Simulation summary

| compound | symmetry | functional | remark | magnetic moment [μB per atom] | experiment |
|---|---|---|---|---|---|
| Fe2B2O5 | P-1 | DFT (PBEsol) | in its own antiferromagnetic order | 0.00 | - |
| FeBr2 | P-3m1 | DFT (PBE) | - | 1.33 | saturation moment per atom 1.416 μB (in a saturating field, 4.2 K, magnetization above the metamagnetic transition at 3.15 T) |
| ilmenite (iron titanium trioxide) | - | BLYP | - | 0.80 | - |
| CsCl-type YRh | - | DFT (PBE) | - | 0.00 | - |
| Ce3Pd3Bi4 | I-43d | BEEF-vdW | - | 0.00 | - |
| green phase BaTm2CuO5 | - | r2SCAN+rVV10 | in its own antiferromagnetic order; 4f moments left out | 0.00 | - |
| double perovskite Cs2NaFeCl6 | Fm-3m | revPBE | in its own antiferromagnetic order | 0.00 | - |
| tetragonal caesium superoxide | - | HSEsol | in its own antiferromagnetic order | 0.00 | - |